Simulation summary

We ran PBE on cubic Cs₂InScBr₆ in Fm3̄m and found that its atomic volume is 38.4 Å^3/atom.
When TaRuCN in R3m is calculated with PBEsol, the atomic volume is 10.6 Å^3/atom.
When orthorhombic Li₇Sn₂ in Cmmm (under uniaxial strain of +1% in the [010] direction) is calculated with r2SCAN+rVV10, the atomic volume is 17.8 Å^3/atom. In experiments on unstrained Li7Sn2 (Cmmm), the volume is 17.84 Å³/atom (diffraction).
We ran PBEsol on hexagonal NbZrN₂ in P6̄m2 and found that its atomic volume is 11.1 Å^3/atom.
When orthorhombic RuPtPdNi in Pmmm is calculated with LDA, the atomic volume is 13.1 Å^3/atom.
We ran LDA on orthorhombic SiC in Pmma and found that its atomic volume is 10.4 Å^3/atom. Experiment gives SiC (R3m) a volume of 10.33 Å³/atom (diffraction).
When rhombohedral GeBiSbS₄ in R3m is calculated with rVV10, the atomic volume is 24.9 Å^3/atom.
We ran PBEsol on TaNbC2 in P-6m2 and found that its atomic volume is 11.3 Å^3/atom.